crystal & symmetry & system & functional & remark & result & experiment \\
\hline
Ba2FeNbO6 & P4/mmm, tetragonal & (110) biaxial strain, ε = -2% & DFT (PBEsol) & not the ground state & density of electronic states g(E) within roughly 0.2 eV on either side of the Fermi level 0.270 states/eV per atom; DOS spin polarization near E_F -36.09 %; maximum site-projected spin moment 3.166 μ_B; E_strained − E_unstrained 9.214 meV/atom; ⟨σ_∥⟩ (tension positive) -5.533 GPa & - \\
MgH2 & P42/mnm, tetragonal & at a pressure of 16 GPa & PET-MAD-S 1.6 (machine-learned potential) & without LO-TO splitting & highest Γ-point phonon frequency 1908 cm⁻¹ & - \\
Li4TiCrO6 & C2, monoclinic & - & r2SCAN meta-GGA & - & maximum site-projected spin moment 2.000 μ_B & - \\
V4TaC5 & I4/mmm & - & MACE-MPA-0 (machine-learned potential) & - & average volume per atom 9.5 Å³ per atom & - \\
Si3C & R3m, rhombohedral & uniaxial [0001] strain of -1% & DFT (PBE) & doubtful & E_strained − E_unstrained 0.957 meV/atom & - \\
Hf3Ti2N5 & R-3m & -2.25% biaxial strain in the (0001) plane & DFT (PBEsol) & - & length of lattice vector a 3.038 angstrom; lattice parameter c 38.56 angstrom; density ρ 11.34 g/cc; mean nearest-neighbor separation 2.165 angstrom; shortest N–neighbor distance in the first coordination shell 2.115 angstrom; maximum first-shell bond length around nitrogen 2.217 angstrom & - \\
argutite (GeO2) & - & uniaxial [100] strain of +1.6% & DFT (PBEsol) & - & theoretical electronic band gap 1.55 eV & unstrained GeO2 (rutile, P42/mnm): band gap = 4.68 eV \\
Ag3Cu2NiSn2 & R3m, rhombohedral & at a pressure of 4 GPa & DFT (PBE) & - & density of electronic states g(E) within roughly 0.2 eV on either side of the Fermi level 0.352 states/eV per atom & - \\
AlBiO4 & P3121, trigonal & - & DFT (PBEsol) & doubtful: it includes the strain energy of another functional's geometry & E_form -1.52 eV/atom & - \\
FeCoPt2 & Cmmm, orthorhombic & sheared by +4.5% between the [001] and [010] axes & PET-OMat-S (machine-learned potential) & - & E_strained − E_unstrained 9.678 meV/atom; σ_shear 5.005 GPa & - \\
Hf2ZrSnO8 & Pmm2, orthorhombic & - & HSEsol & - & theoretical electronic band gap 3.98 eV & - \\
NaHgSc2Te4 & P4/mmm, tetragonal & - & AM05 & - & density of electronic states g(E) within roughly 0.2 eV on either side of the Fermi level 0.321 states/eV per atom & - \\
HfGeSi & F222 & - & DFT (PBE) & - & average volume per atom 17.2 Å³ per atom & - \\
MnBi2Te4 & - & sheet, +1% biaxial strain in its plane & SevenNet-0 (machine-learned potential) & - & E_strained − E_unstrained 1.050 meV/atom; avg. in-plane σ_2D (tension > 0) 0.711 N/m & - \\
B2CSe & P3m1 & - & LAK & doubtful: it includes the strain energy of another functional's geometry & E_form 0.28 eV/atom & - \\
Sr2HfRuO6 & P4/mmm, tetragonal & (100) biaxial strain, ε = -1.6% & SevenNet-0 (machine-learned potential) & - & average volume per atom 13.2 Å³ per atom & - \\
KYPt2P2 & Pmm2, orthorhombic & - & PET-MAD-S 1.6 (machine-learned potential) & - & lowest zone-center optical phonon frequency (negative if imaginary) 63.02 cm⁻¹ & - \\
ZrTiSiGe & Pm & - & r2SCAN+rVV10 & - & density of electronic states g(E) within roughly 0.2 eV on either side of the Fermi level 0.245 states/eV per atom & - \\
HfPtSSe3 & - & 2D sheet, ε_biax = +2% in plane & DFT (PBEsol) & - & mean nearest-neighbor separation 2.507 angstrom; thickness d from the bottommost to the topmost atom 3.207 angstrom; shortest S–neighbor distance in the first coordination shell 2.486 angstrom; maximum first-shell bond length around sulfur 2.487 angstrom & - \\
Ti3W3Ru7 & R3m, rhombohedral & (0001) biaxial strain, ε = +2.4% & BLYP & - & theoretical electronic band gap 0.00 eV & - \\
ordered MoS1.25Se0.75 & P3m1, trigonal & +2% biaxial strain parallel to (0001), zero out-of-plane strain & GFN1-xTB (tight binding) & doubtful: it relaxed to a cell whose proportions differ from the given one's by over 8% & E_strained − E_unstrained 7.954 meV/atom; ⟨σ_∥⟩ (tension positive) 3.272 GPa & - \\
PtS2 & - & 2D sheet, keeping the PtSe2 lattice & DFT (PBEsol) & - & lowest zone-center optical phonon frequency (negative if imaginary) 279.3 cm⁻¹ & - \\
GaF3 & R-3c & - & DFT (PBEsol) & - & density ρ 4.490 g/cc; mean nearest-neighbor separation 1.901 angstrom; length of lattice vector a 4.970 angstrom; lattice parameter c 13.15 angstrom; Ga-site bond length averaged over the 6 nearest neighbours 1.901 angstrom & density = 4.47 g/cm³ (rhombohedral), a = 5.012, c = 12.99 Å (293 K, diffraction) \\
Cd2SeTe & P-4m2 & -0.8% biaxial strain in the (001) plane & bond-order (force field) & - & average volume per atom 30.4 Å³ per atom & - \\